Simulation summary

cubic double perovskite Sr2AlNbO6 | OFR2 | atomic volume 11.7 A^3/atom
orthorhombic HgZn4Se4Te in Imm2 | r2SCAN meta-GGA | atomic volume 25.1 A^3/atom
monoclinic W3Si5Ge in C2 | DFT (PBEsol) | atomic volume 13.6 A^3/atom
monoclinic Ta2AsP in Cm | PET-MAD-S 1.6 (machine-learned potential) | atomic volume 16.5 A^3/atom
MgZn3Sn4As8 in P1 | PET-OMat-S (machine-learned potential) | atomic volume 26.9 A^3/atom
orthorhombic Cu2GeS3 in Imm2, -1.5% uniaxial strain parallel to [010] | HSE06 hybrid DFT | atomic volume 18.5 A^3/atom
trigonal HfTiS4 in P-3m1, biaxial ε∥ = +1.2%, (0001) plane | r2SCAN+rVV10 | atomic volume 21.2 A^3/atom
monoclinic CuInZrSe3 in P2_1/m | r2SCAN meta-GGA | atomic volume 24.5 A^3/atom
orthorhombic Cd2MgS2Te in Imm2 | PET-OMat-S+D3(BJ) (machine-learned potential) | atomic volume 27.2 A^3/atom
tetragonal Ti4Zr in I4/m | r2SCAN+D3(BJ)+SOC | atomic volume 18.1 A^3/atom
HgScAu2Si2 in P-6m2, +4.5% biaxial strain in the (0001) plane | DFT (PBEsol) | atomic volume 18.5 A^3/atom
rhombohedral SnGe5Si2 in R3m | DFT (PBEsol) | atomic volume 23.5 A^3/atom
trigonal As2Se3 in P-3m1, biaxial ε∥ = +2.4%, (0001) plane | rVV10 | atomic volume 25.3 A^3/atom; vs expt.: unstrained As2Se3 (P21/c): volume = 25.62 Å³/atom (diffraction)
InAl5Sb6 in R3 | HSE06 hybrid DFT | atomic volume 30.2 A^3/atom
LaYGaAl in F-43m | DFT (PBEsol) | atomic volume 24.2 A^3/atom
InVO4 in Cmcm, -0.75% biaxial strain in the (100) plane | DFT-LDA | atomic volume 13.1 A^3/atom; vs expt.: unstrained InVO4 (Cmcm): volume = 13.53 Å³/atom (diffraction)
trigonal Mg2ZrN2 in P-3m1 | r2SCAN meta-GGA | atomic volume 13.7 A^3/atom
monoclinic Ti2TaNbCu8 in C2/m, biaxial ε∥ = -1%, (010) plane | DFT (PBEsol) | atomic volume 12.8 A^3/atom
rhombohedral ScInN2 in R3m, +0.75% uniaxial strain parallel to [0001] | DFT (PBEsol) | atomic volume 14.8 A^3/atom
Mg4CdZnO6 in P-3m1 | r2SCAN meta-GGA | atomic volume 10.0 A^3/atom
Zn5S3SeTe in R3m, +1.5% biaxial strain in the (10-10) plane | DFT (PBEsol) | atomic volume 21.8 A^3/atom
γ′-Ni3Al | MS0 | atomic volume 10.8 A^3/atom
cubic TaMnIrAl in F-43m, +1.5% uniaxial strain parallel to [111] | r2SCAN50 | atomic volume 13.9 A^3/atom
orthorhombic GaAlAsSb in Pmm2, under an applied pressure of 4.5 GPa | r2SCAN meta-GGA | atomic volume 24.4 A^3/atom
tetragonal NbMoCu in P4/nmm | r2SCAN meta-GGA | atomic volume 15.2 A^3/atom
tetragonal TiTa3 in P4/mmm | MACE-MPA-0 (machine-learned potential) | atomic volume 17.8 A^3/atom
tetragonal ScZn2In in P4/mmm | OFR2 | atomic volume 17.9 A^3/atom
monoclinic CdCN2 in C2/m | r2SCAN+rVV10 | atomic volume 13.0 A^3/atom; vs expt.: CdCN2 (R-3m): volume = 13.10 Å³/atom (diffraction)
monoclinic Si4Ge3Sn in Cm, biaxial ε∥ = -1%, (001) plane | PET-OMAD-S (machine-learned potential) | atomic volume 23.0 A^3/atom
CuBTeSe in Cc | HSE06 hybrid DFT | atomic volume 19.2 A^3/atom
tetragonal LaZr2Ir2 in I4/mmm | PET-MAD-S 1.6 (machine-learned potential) | atomic volume 22.8 A^3/atom
orthorhombic Mo3Al in Cmcm | r2SCAN meta-GGA | atomic volume 15.3 A^3/atom